Computed values

Q: What does r²SCAN give for IrP₃O₉ (space group P-1)?
A: The incompressibility is 26 GPa.

Task: estimate the the study of adsorption in HSE06+D4 (starting from r2SCAN's structures) result for the (11-2) surface of InCaF₅ (space group C2/c).
Answer: CO adsorption energy (HSE06+D4) -0.459 eV

Task: estimate the r2SCAN+rVV10 result for Ag3BiTe4 (space group C2/m).
Answer: lowest antisite pair formation energy 0.33 eV

Task: estimate the r²SCAN result for SnTi₃O₇ (space group P2₁/m).
Answer: formation energy from the elements -2.94 eV/atom

Task: estimate the r2SCAN+rVV10 result for yttrium tritelluride (space group Cmcm).
Answer: average volume per atom 30.1 Å3/atom

Q: What does derived from HSE06, and from the study of doping limits (r2SCAN, against HSE06's band edges) give for Ba2InNbO6 (space group Fm-3m)?
A: The separation of the n-type and p-type Fermi-level pinning energies is 2.82 eV.

Task: estimate the r²SCAN result for Ga₈FeSc₂ (space group P4/mmm).
Answer: formation energy from the elements -0.41 eV/atom

In the lab, PbWO4 (P21/c) shows an optical gap of 3.75 eV (6 K, exciton band from reflectance with Kramers-Kronig analysis).
Q: What does HSE give for raspite-type lead tungstate?
A: The calculated minimum vertical gap between the valence and conduction bands is 3.94 eV.

Q: What does RPBE give for CaBaSb₃ (space group Pnna)?
A: The E_ads(N) from RPBE is 0.73 eV.

Q: What does r²SCAN give for GaFeMn₄ (space group C2/m)?
A: The formation energy from the elements is -0.11 eV/atom.

In experiments on La3Se4 (I-43d), the formation enthalpy is -1340 kJ/mol (298 K).
Q: What does r²SCAN give for La₃Se₄ (space group I-43d)?
A: The formation energy from the elements is -2.31 eV/atom.

Q: What does r²SCAN give for the (331) surface of Gd2Ti2O7 (space group Fd-3m)?
A: The surface energy is 1.17 J m-2.

Task: estimate the r2SCANh result for MgBe15Si16As16P16 (space group P1).
Answer: formation energy from the elements -0.38 eV/atom

Task: estimate the r2SCAN+U result for ordered Zr₀.₂₅Ti₀.₇₅O₂ (space group Cmmm).
Answer: crystallographic density D_x 4.55 g cm⁻³ and energy above the lowest-energy combination of other phases 43 meV/atom

Task: estimate the r²SCAN result for ZrAsTe (space group Immm).
Answer: G-modulus 45 GPa and elastic modulus 111 GPa

Q: What does r²SCAN give for the (10-10) surface of In₂Ni₃La (space group P-62m) (remark: on (10−10), S next to La, H to In and La)?
A: The r2SCAN dissociative adsorption energy of H₂S (adjacent fragments) is -1.40 eV.